According to r2SCAN, CdHgS2 [Cm] has an average volume per atom of 26 Å³/atom.

At the HSE06+D3(BJ) level, Nb2Re2S7Te [Pm] shows an average volume per atom of 18 Å³/atom.

At the PBEsol level, Sc5Co4Pd [P4/mmm] (-3% biaxial strain in the (001) plane) shows an average volume per atom of 15 Å³/atom.

According to PBEsol, LaRuCrSi2 [I-4m2] has an average volume per atom of 17 Å³/atom.

According to HSE06, AlTa2W8 [C2/m] has an average volume per atom of 16 Å³/atom.

At the SevenNet-0 (machine-learned potential) level, Y4CdAuZn2 [Pmm2] (+2.25% biaxial strain in the (100) plane) shows an average volume per atom of 24 Å³/atom.

At the r2SCAN level, Mg4Zr4NiPd7 [Cm] shows an average volume per atom of 18 Å³/atom.

According to r2SCAN, 9R-BaRuO3 [R-3m] (+2% biaxial strain in the (0001) plane) has an average volume per atom of 14 Å³/atom. When unstrained BaRuO3 (R-3m) is measured, the volume is 13.78 Å³/atom (diffraction).

At the r2SCAN level, CsRbCa2As2 [P4mm] shows an average volume per atom of 36 Å³/atom.

According to PET-MAD-S 1.6 (machine-learned potential), MgCd3Zn2S6 [P3m1] (-1% biaxial strain in the (11-20) plane) has an average volume per atom of 23 Å³/atom.

According to optPBE-vdW, NaLaTl2I6 [R3] has an average volume per atom of 46 Å³/atom.

According to MACE-MPA-0 (machine-learned potential), Pb3CdS4 [P4/mmm] (P4/mmm order) has an average volume per atom of 26 Å³/atom.

According to PET-OMAD-S (machine-learned potential), germania [P21/c] has an average volume per atom of 14 Å³/atom. As measured, GeO2 (P42/mnm) has a volume of 9.23 Å³/atom (diffraction).

At the HSE06 level, YLuBi2 [P4/mmm] shows an average volume per atom of 31 Å³/atom.

At the r2SCAN level, K2TiN2 [P-3m1] shows an average volume per atom of 18 Å³/atom.

According to HSE06, Co2PdPtMn8 [C2/m] (remark: doubtful: the cell isn't fully relaxed) has an average volume per atom of 16 Å³/atom.